Calculated properties

AuIrSr4 in P4/mmm; DFT-PBEsol (remark: doubtful); phonon-limited resistivity at 300 K: 30.1 μΩ cm
Zr2Hf2CN3 in P-3m1; DFT-r2SCAN; phonon-limited resistivity at 300 K: 24.6 μΩ cm
AlNb2Sb3 in P-4m2; DFT-r2SCAN (remark: doubtful); phonon-limited resistivity at 300 K: 41.4 μΩ cm
Nb4AlSiC2 in P-6m2; DFT-r2SCAN; phonon-limited resistivity at 300 K: 18.1 μΩ cm
Al7Sr2Mg in P-4m2, on the lattice of MgLa2Al7; DFT-r2SCAN; phonon-limited resistivity at 300 K: 15.8 μΩ cm
ZrNbN2 in Pmma, on the lattice of TaNbN2; DFT-PBEsol; phonon-limited resistivity at 300 K: 17.2 μΩ cm
fluorite-type nickel disilicide, +1% uniaxial strain along [110]; DFT-PBEsol; phonon-limited resistivity at 300 K: 10.9 μΩ cm; vs measured: unstrained NiSi2 (Fm-3m): resistivity = 50 μΩ cm (295 K)
YCuAs in P-6m2; DFT-PBEsol; phonon-limited resistivity at 300 K: 36.5 μΩ cm
YScHf in I4mm; DFT-PBEsol; phonon-limited resistivity at 300 K: 97.5 μΩ cm
TiNbGe2 in P2/m, on the lattice of HfTiGe2; DFT-r2SCAN; phonon-limited resistivity at 300 K: 50.2 μΩ cm
Cu2IrTa in I4/mmm; DFT-r2SCAN; phonon-limited resistivity at 300 K: 30.5 μΩ cm
InLi2Ca in Fm-3m, on the lattice of CaAu2In; DFT-PBEsol; phonon-limited resistivity at 300 K: 32.1 μΩ cm
Nb2HfC3 in P-3m1; DFT-r2SCAN; phonon-limited resistivity at 300 K: 28.6 μΩ cm
ZnCuHf in P-6m2; DFT-PBEsol; phonon-limited resistivity at 300 K: 33.1 μΩ cm
TaW2Mo2 in I4/mmm; DFT-r2SCAN; phonon-limited resistivity at 300 K: 4.8 μΩ cm
Co2LaB2 in I4/mmm, -3% biaxial strain in the (001) plane, other dimensions held; DFT-r2SCAN; phonon-limited resistivity at 300 K: 18.6 μΩ cm; vs measured: unstrained Co2LaB2 (I4/mmm): resistivity = 70 μΩ cm (polycrystal, 300 K, DC four-probe)
AlHf2N MAX phase; DFT-PBEsol; phonon-limited resistivity at 300 K: 18.0 μΩ cm
ZrHfCN in Pmma; DFT-r2SCAN; phonon-limited resistivity at 300 K: 40.3 μΩ cm
Sc2TeSe in P-6m2, +4.5% uniaxial strain along [0001]; DFT-r2SCAN; phonon-limited resistivity at 300 K: 56.0 μΩ cm
ZrSi2 (zirconium disilicide) in P6_222; DFT-PBEsol; phonon-limited resistivity at 300 K: 26.2 μΩ cm; vs measured: ZrSi2 (Cmcm): resistivity = 35 μΩ cm (295 K)
GaTi6Sb in Pm-3; DFT-PBEsol (remark: doubtful); phonon-limited resistivity at 300 K: 103.8 μΩ cm
Ti2Ru2CN in Imm2; DFT-PBEsol; phonon-limited resistivity at 300 K: 73.1 μΩ cm
NbW3C4 in Cmm2; DFT-PBEsol; phonon-limited resistivity at 300 K: 16.3 μΩ cm
Pt2Nb3V3 in R32; DFT-PBEsol (remark: doubtful); phonon-limited resistivity at 300 K: 237.3 μΩ cm
Ir2NbAlCa in I-4m2; DFT-r2SCAN; phonon-limited resistivity at 300 K: 51.4 μΩ cm
TiVInC in P-3m1; DFT-PBEsol; phonon-limited resistivity at 300 K: 32.0 μΩ cm
ZnPdLaCa in Amm2; DFT-r2SCAN; phonon-limited resistivity at 300 K: 66.4 μΩ cm
Sc2C in I41/amd; DFT-PBEsol (remark: doubtful); phonon-limited resistivity at 300 K: 64.6 μΩ cm
AlZnTi in P-6m2; DFT-r2SCAN; phonon-limited resistivity at 300 K: 28.0 μΩ cm
ordered Si0.5Sn0.5 in I2_13; DFT-r2SCAN (remark: doubtful); phonon-limited resistivity at 300 K: 404.3 μΩ cm
WZrGeSi3 in P4mm, on the lattice of TaWGeSi3; DFT-r2SCAN; phonon-limited resistivity at 300 K: 22.5 μΩ cm
V2W5Nb in I4/mmm; DFT-PBEsol; phonon-limited resistivity at 300 K: 4.2 μΩ cm